First-principles data

NaAg₄Br₅ in I4/mmm
functional: HSE06
calculated band gap: 2.2 eV

Ca2BiI in R-3m
functional: r2SCAN
volume: 36 Å³/atom

Ruddlesden-Popper Ba₂SnO₄ in I4/mmm
functional: HSE06
volume: 16 Å³/atom
experimental value: volume = 16.17 Å³/atom (diffraction)

CsMgZn₃P₃ in Pmm2
functional: PBEsol
lowest optical phonon at the zone centre (negative if imaginary): 49.59 cm⁻¹

Ca₂PdAu in Fm3̄m, +0.5% biaxial strain in the (110) plane
functional: r2SCAN
lowest optical phonon at the zone centre (negative if imaginary): 51.35 cm⁻¹

B2 AuMg in Pm-3m, +0.75% biaxial strain in the (001) plane
functional: MACE-MPA-0 (machine-learned potential)
lowest optical phonon at the zone centre (negative if imaginary): 180.9 cm⁻¹

Ta₂Al₃Sn in Fmmm
functional: PET-MAD-S 1.6 (machine-learned potential)
lowest optical phonon at the zone centre (negative if imaginary): -32.79 cm⁻¹

ordered Mg₀.₂Cd₀.₈Se in I4̄
functional: r2SCAN+D4
remark: doubtful: it includes the strain energy of another functional's geometry
energy of formation: -0.9 eV/atom

InAu₂Bi in Pm, at 4 GPa
functional: MACE-MPA-0 (machine-learned potential)
remark: doubtful: it relaxed to a cell whose proportions differ from the given one's by over 8%
lowest optical phonon at the zone centre (negative if imaginary): 33.14 cm⁻¹

zinc-blende BN, +1% biaxial strain in the (111) plane
functional: r2SCAN
energy relative to the unstrained cell: 3.589 meV/atom
mean in-plane stress, positive in tension: 10.29 GPa

Rh5Sn in R32
functional: r2SCAN
phonon-limited resistivity at 300 K: 73 μΩ cm

RbCrF6 in R-3, -2.4% biaxial strain in the (0001) plane
functional: mBJ
largest spin moment on one atom: 0.820 μB

Li₂CaGeSe₂S₂ in Fmm2
functional: HSE06
calculated smallest direct gap: 2.655 eV

wurtzite ZnO in P63mc, -0.5% uniaxial strain along [1-100]
functional: rigid-ion Morse (force field)
remark: without LO-TO splitting
top optical phonon: 660 cm-1
experimental value: ZnO (P63mc): highest zone-centre phonon = 552 cm⁻¹ (the silent B1 mode, at 10 K, by inelastic neutron scattering, on a single crystal)

Cu₂CdTiS₂Se₂ in Fmm2
functional: PET-OMat-S+D3(BJ) (machine-learned potential)
volume: 21 Å³/atom

CaLaPdZn2 in Imm2, +2.4% biaxial strain in the (100) plane
functional: r2SCAN
lowest optical phonon at the zone centre (negative if imaginary): 71.91 cm⁻¹